DFT results

## LaTiC [Pmmn, no. 59]
optB88-vdW results
volume per atom: 21 Å^3/atom

## CsRbNaP [P63mc, no. 186]
DFT (PBEsol) results
E_form: -0.2 eV atom⁻¹

## WTiSi3C5 [P3m1, no. 156], ε_[11-20] = -1.6%, uniaxial
DFT (PBEsol) results
minimum optical phonon frequency ω_min at the Γ point (imaginary modes negative): 67.82 cm⁻¹

## NaNbO3 [P4mm]
r2SCAN meta-GGA results
remark: doubtful: two programs disagree under PBEsol
minimum optical phonon frequency ω_min at the Γ point (imaginary modes negative): 33.94 cm⁻¹

## SrAgAsO4 [Cmcm, no. 63]
DFT (PBEsol) results
volume per atom: 15 Å^3/atom

## AuNi7 [Fm-3m, no. 225]
DFT (PBEsol) results
remark: without LO-TO splitting
ω_max(Γ): 310 cm⁻¹

## Ba5Sb2OTe [P4/mmm]
DFT (PBEsol) results
Debye temperature (elastic): 190.6 K

## La2Fe2Al2C [C2/m, no. 12], (001) in-plane biaxial strain of +1.6%
r2SCAN meta-GGA results
minimum optical phonon frequency ω_min at the Γ point (imaginary modes negative): 97.61 cm⁻¹

## Ba2SrMn2O8 [R-3m]
r2SCAN meta-GGA results
remark: doubtful
hole effective mass m_h* harmonically averaged over directions: 4.653 m_e

## TiIrRhIn [I-4m2]
HSE06 hybrid DFT results
density of electronic states g(E) within roughly 0.2 eV on either side of the Fermi level: 0.228 states/eV per atom
mean Fermi velocity ⟨v_F⟩: 7.933 10⁵ m/s

## TiVB4 [P6/mmm, no. 191], 1/1 SL
r2SCAN meta-GGA results
computed E_g: 0.0 eV

## KTlTeSe4 [Cm, no. 8]
HLE16 results
remark: doubtful
hole effective mass m_h* harmonically averaged over directions: 1.185 m_e

## PtRhCuAl [P42/mmc]
HSE06 hybrid DFT results
E_form: -0.8 eV atom⁻¹

## ordered Nb2In0.5Ga0.5 [C2/m, no. 12]
DFT (PBEsol) results
remark: without LO-TO splitting
ω_max(Γ): 224 cm⁻¹

## ScBiSbInO6 [R3, no. 146], pressure: 2 GPa
DFT (PBEsol) results
minimum optical phonon frequency ω_min at the Γ point (imaginary modes negative): 89.75 cm⁻¹
average ε_∞: 5.838
long-wavelength index of refraction (isotropic average): 2.416
refractive index difference n_e − n_o: -0.119

## Cs2KRbCa4Sb4 [I4mm, no. 107]
r2SCAN meta-GGA results
minimum optical phonon frequency ω_min at the Γ point (imaginary modes negative): 37.65 cm⁻¹
average ε_∞: 5.504
long-wavelength index of refraction (isotropic average): 2.346

## TiAuAl [F-43m, no. 216], fixed HfAuAl cell
PBEsol0 results
computed E_g: 1.7 eV

## TiRu2AgAl2 [Cmmm, no. 65]
DFT (PBEsol) results
remark: without LO-TO splitting
ω_max(Γ): 341 cm⁻¹

## Na2MgSiS4 [I-42m, no. 121]
r2SCAN meta-GGA results
static dielectric constant ε_0: 12

## POF [P1]
HSE06+D3(BJ) results
volume per atom: 16 Å^3/atom

## TaNbZn2 [P4/mmm]
r2SCAN meta-GGA results
ρ_0 × λ (∥ c): 25.65 10⁻¹⁶ Ω m²

## BaAg2As4 [Fddd], on the lattice of BaAg2P4
MS1 results
density of electronic states g(E) within roughly 0.4 eV on either side of the Fermi level: 0.111 states/eV per atom

## Rb4ZnP2 [R-3m, no. 166]
HSE06 hybrid DFT results
conduction-band effective mass: 0.28 m_e

## Al3NP2 [P3m1, no. 156], (0001) in-plane biaxial strain of -1%
DFT (PBEsol) results
computed E_g: 0.0 eV

## Rb2K3NaO2Te [Pmm2, no. 25]
RS-DDH results
computed E_g: 2.7 eV

## Sc2BAlN4 [P3m1, no. 156]
DFT (PBEsol) results
remark: without LO-TO splitting
ω_max(Γ): 1099 cm⁻¹

## β-Cu2HgI4 [I-42m], -3% uniaxial strain along [001]
RS-DDH results
computed minimum direct band gap: 2.108 eV
experiment: Cu2HgI4 (I-42m): band gap = 1.96 eV (film, optical measurement)

## Ba2SrSeO6 [Fm-3m, no. 225]
DFT (PBEsol) results
minimum optical phonon frequency ω_min at the Γ point (imaginary modes negative): 29.04 cm⁻¹
average ε_∞: 4.183
long-wavelength index of refraction (isotropic average): 2.045
refractive index difference n_e − n_o: 0.000

## Al3BP3Sb [Amm2]
r²SCAN+D3(BJ) results
E_form: -0.4 eV atom⁻¹

## K2RuO2Cl4 [I4/mmm, no. 139]
r2SCAN meta-GGA results
volumetric mass density: 2.764 g/cm³
average nearest-neighbor distance ⟨d_NN⟩: 2.370 angstrom
cell length a: 7.069 angstrom
unit-cell parameter c: 8.490 angstrom
average of the 12 shortest interatomic distances from the K site: 3.373 angstrom

## MgCu4Sn [F-43m], -2% biaxial strain in the (001) plane
HSE06 hybrid DFT results
density of electronic states g(E) within roughly 0.2 eV on either side of the Fermi level: 0.121 states/eV per atom
energy difference ΔE with respect to the unstrained lattice: 6.982 meV atom⁻¹
⟨σ_∥⟩ (tension positive): -4.039 GPa

## Ti2VSi6 [C222, no. 21]
DFT (PBEsol) results
minimum optical phonon frequency ω_min at the Γ point (imaginary modes negative): 129.8 cm⁻¹
total EPC strength λ: 0.227
electronic MFP λ_e (T = 300 K): 14.18 nm